{"formula": "CdAuNiSr", "sg": "R3m", "case": "(112̄0)-plane biaxial strain: +3%", "xc": "LDA", "remark": "doubtful", "strain energy per atom [meV/atom]": 9.185}
{"formula": "AgCeGe", "sg": "P6₃mc", "xc": "GAM", "remark": "doubtful: it relaxed to a cell whose proportions differ from the given one's by over 8%", "highest spin magnetic moment among all atomic sites [μB]": 1.166, "experimental value": "ordered moment = 1.6 μB (for Ce, neutron powder diffraction)"}
{"formula": "Rh₂Cr", "sg": "C2/m", "xc": "r2SCAN", "net magnetic moment μ [μB per atom]": 0.00}
{"formula": "CaHfN2", "sg": "I41/amd", "xc": "r²SCAN+rVV10", "reciprocal of the direction-averaged inverse hole effective mass [m0]": 0.577}
{"formula": "SnZrScN", "sg": "P6₃mc", "xc": "WC", "electronic DOS in a window of about ±0.2 eV centered on the Fermi energy [states/eV per atom]": 0.410}
{"formula": "Sr₂SCl₂", "sg": "P3̄m1", "xc": "r²SCAN+D3(BJ)", "mass per unit volume [g/cm³]": 3.270, "mean nearest-neighbor separation [Å]": 2.914, "a-axis lattice constant [Å]": 4.441, "mean bond length between the Sr site and its 6 nearest neighbours [Å]": 2.972}
{"formula": "ZnMgGe", "sg": "F4̄3m", "xc": "PBEsol", "volume [Å^3/atom]": 18.5}
{"formula": "MgCu2SiS2Se2", "sg": "C2", "xc": "PET-OMAD-S (machine-learned potential)", "shear modulus (VRH average) [GPa]": 26.10, "Hill-averaged Young's modulus [GPa]": 69.94, "Poisson's ratio from the Hill-averaged bulk and shear moduli": 0.340, "polycrystalline longitudinal sound velocity [km s⁻¹]": 5.055, "vt (polycrystal) [km s⁻¹]": 2.490, "ΘD (elastic) [K]": 307.7}
{"formula": "Nb₂TiN₃", "sg": "P6₃mc", "xc": "PET-OMAD-S (machine-learned potential)", "C44 [GPa]": 50.01, "Poisson's ratio from the Hill-averaged bulk and shear moduli": 0.406, "polycrystalline longitudinal sound velocity [km s⁻¹]": 6.783, "vt (polycrystal) [km s⁻¹]": 2.695, "ΘD (elastic) [K]": 391.0}
{"formula": "Ag₂NiSi", "sg": "I4̄m2", "xc": "PBEsol", "electronic DOS in a window of about ±0.2 eV centered on the Fermi energy [states/eV per atom]": 0.517, "average Fermi velocity [10⁵ m/s]": 6.106}
{"formula": "GaB₄As₃PSb", "sg": "P1", "xc": "r2SCAN", "orientationally averaged electronic relative permittivity εr,∞": 10.53, "orientationally averaged refractive index in the long-wavelength limit": 3.245}
{"formula": "Al₃W₈B", "sg": "P422", "xc": "r2SCAN", "electronic DOS in a window of about ±0.4 eV centered on the Fermi energy [states/eV per atom]": 0.593, "maximum zone-centre phonon frequency ω_max of the modelled cell [cm⁻¹]": 577.1, "E_mix (ref. W₂B and W₂Al, both I4/mcm) [meV/atom]": 43.05}
{"formula": "Al₆RuTi", "sg": "P4/mmm", "xc": "r2SCAN", "electronic DOS in a window of about ±0.2 eV centered on the Fermi energy [states/eV per atom]": 0.373}
{"formula": "theta-aluminium oxide", "xc": "r2SCAN", "frequency of the lowest Γ-point optical mode (negative values denote imaginary frequencies) [cm⁻¹]": 197.6, "orientationally averaged electronic relative permittivity εr,∞": 2.973, "orientationally averaged refractive index in the long-wavelength limit": 1.724, "experimental value": "Al2O3 (R-3c): electronic permittivity = 3.1 (single crystal, 300 K); Al2O3 (sapphire, R-3c): refractive index = 1.755 (at 1000 nm)"}
{"formula": "CdCuO2", "sg": "I-42d", "xc": "PBEsol", "net magnetic moment μ [μB per atom]": 0.23}
{"formula": "ZnAgHf₄N₂", "sg": "P6̄m2", "xc": "PBEsol", "ΔHf [eV per atom]": -0.98}